formula & symmetry & case & functional & atomic volume [A^3/atom] & measured \\
\hline
cubic nickel(IV) oxide & #225 & - & r2SCAN+rVV10 & 8.4 & - \\
cubic Pu$_{4}$BiP$_{3}$ & #221 & - & rVV10 & 26.4 & - \\
triclinic C$_{8}$H$_{12}$N$_{4}$ & #2 & - & HSE06+D3 & 9.5 & volume = 9.86 Å³/atom (183 K, diffraction) \\
tetragonal Nb$_{2}$AuAl & #139 & - & vdW-DF3-opt1 & 16.6 & - \\
trigonal ZrMoSi$_{2}$C$_{4}$ & #156 & P3m1-type order, 20% pairs of dissimilar atoms & r2SCAN+D3(BJ)-ATM & 12.3 & - \\
cubic carbon bisulfide & #205 & - & rVV10 & 15.8 & - \\
orthorhombic tridymite (silicon(IV) oxide) & #20 & [100] axis strained uniaxially by -1% & WC & 13.8 & unstrained SiO2 (C2221): volume = 15.08 Å³/atom (diffraction) \\
ZrS3 & Cmcm & +1.5% uniaxial strain along [001] & r2SCAN+D3(BJ) & 21.3 & - \\
tetragonal CuBiS$_{2}$ & #122 & - & PET-OMAD-S (machine-learned potential) & 23.5 & CuBiS2 (Pnma): volume = 21.85 Å³/atom (diffraction) \\
trigonal SbAl$_{4}$BAs$_{6}$ & #156 & - & PBEsol & 22.7 & - \\
cubic KSrHfNbO$_{6}$ & #216 & - & SOGGA11 & 13.8 & - \\
tetragonal RhTi$_{4}$Al$_{5}$ & #123 & - & HSE06 & 15.5 & - \\
orthorhombic vanadium(II) sulfide & #63 & - & PBEsol & 12.8 & VS (P63/mmc): volume = 14.21 Å³/atom (diffraction) \\
SnGeSi7C3 & Cm & -3% biaxial strain in the (001) plane & r²SCAN & 15.1 & - \\
trigonal In$_{2}$NP & #156 & P3m1-type order, 12% pairs of dissimilar atoms & r²SCAN & 20.3 & - \\
rhombohedral Nb$_{2}$NiCo$_{3}$ & #166 & - & r²SCAN & 12.4 & - \\